Formula; Space group; Case; Theory; Remark; Result; expt.
K2CdGeSe3S; Cmm2; -; DFT-HSE06; -; relative energy vs. Cm ordering 0.491 meV atom⁻¹; -
Cr3Si-type V3Pt; -; +2% (001) biaxial strain, out-of-plane dimension fixed; MS-PBEl; -; mean density of states in a window of roughly ±0.2 eV centred on EF 1.389 states/eV per atom; -
TiNbAl6; Cmme; -; LAK; -; mean density of states in a window of roughly ±0.4 eV centred on EF 0.279 states/eV per atom; -
Li2Ba2SbBi; P-6m2; -; PET-OMat-S (machine-learned potential); -; enthalpy of formation -0.88 eV per atom; -
PdCo3SiGe3; Cm; -1.6% (100) biaxial strain; HISS; -; average volume per atom 12.9 Å³/atom; -
C5H5NS3; P-1; -; DFT (LDA); doubtful: it includes the strain energy of another functional's geometry; enthalpy of formation 0.00 eV per atom; -
PbSi6C3Ge4; R3m; -; DFT-HSE06; -; computed Eg 0.00 eV; -
Pb2H3Br; P-3m1; -; DFT-r2SCAN; -; average volume per atom 17.9 Å³/atom; -
MgB2GeO6; R-3; shear strain of +1.5% between the [1-100] and [0001] directions; DFT-PBEsol; -; electron band mass 1.05 mₑ; -
Ta2Nb2Cr6CoNi; P2/m; -; MACE-MPA-0 (machine-learned potential); -; incompressibility 206 GPa; -
LaPdIn2Si; I4mm; -; BLYP; -; mean density of states in a window of roughly ±0.2 eV centred on EF 0.324 states/eV per atom; -
Cd7BeS6Se2; P3m1; +2% (11-20) biaxial strain, out-of-plane dimension fixed; DFT-HSE06; doubtful: two programs disagree under PBEsol; energy relative to the unstrained structure 7.247 meV atom⁻¹; -
SrGaSiH; P3m1; -; DFT-PBEsol; without LO-TO splitting; highest-frequency Γ mode without LO–TO splitting 1108 cm⁻¹; -
Zr3NbAl2C2; P3m1; -; LAK; -; mean density of states in a window of roughly ±0.2 eV centred on EF 0.357 states/eV per atom; -
Ti2WFe3; P4/mmm; -; DFT-r2SCAN; doubtful; average volume per atom 13.5 Å³/atom; -
VPbGe; P3112; -; DFT-PBEsol; -; net magnetization 0.12 μB/atom; -
Ti3Sn; Cmcm; -1.5% (001) biaxial strain; DFT-r2SCAN; -; "length of lattice vector a 5.647 Å; b-axis lattice constant 10.33 Å; length of lattice vector c 4.781 Å; crystallographic density Dx 6.245 g/cm³; mean nearest-neighbour distance 2.780 Å; shortest bond length from Ti to its first coordination sphere 2.734 Å"; "Ti3Sn (Cmcm): a = 5.87, b = 10.37, c = 4.76 Å (93 K, powder X-ray diffraction, on the paper's own axes); unstrained Ti3Sn (P63/mmc): density = 6 g/cm³"
Rb2GeClBr3; Immm; -; WC; -; average volume per atom 34.9 Å³/atom; -
BaZnGe2O6; R-3; -; DFT-r2SCAN; -; "Voigt–Reuss–Hill shear modulus 47.74 GPa; polycrystalline Young's modulus (Hill) 125.4 GPa; elastic constant C11 258.6 GPa; elastic constant C12 91.50 GPa; elastic constant C13 32.82 GPa"; -
Ag4InSn2Sb; I4/mmm; -; DFT-HSE06; -; average volume per atom 23.9 Å³/atom; -
LaW2SiGeC; P4mm; at the lattice parameters of LaCr2SiGeC; DFT-PBEsol; -; "elastic constant C33 386.9 GPa; elastic constant C44 122.1 GPa; Hill-averaged Poisson ratio 0.290; longitudinal sound velocity vl (polycrystalline) 6.466 km/s; transverse wave speed cT in a polycrystalline solid 3.519 km/s; Debye temperature from elastic constants 479.9 K"; -
LuZr8; P6/mmm; -; DFT-PBEsol; -; "elastic constant C33 202.5 GPa; elastic constant C44 37.69 GPa; Hill-averaged Poisson ratio 0.273; longitudinal sound velocity vl (polycrystalline) 4.700 km/s; transverse wave speed cT in a polycrystalline solid 2.626 km/s; Debye temperature from elastic constants 307.8 K"; -
C4H5N3O2; P1; at 4 GPa; HSE06+D3; -; average volume per atom 8.1 Å³/atom; C4H5N3O2 (P1) at ambient pressure: volume = 9.69 Å³/atom (105 K, diffraction)
HfZrNi8As4; Cmmm; -1% (100) biaxial strain; DFT-r2SCAN; -; "longest center-to-vertex distance in the Ni coordination polyhedron 2.571 Å; relative change in the (100) interplanar spacing 1.065 %"; -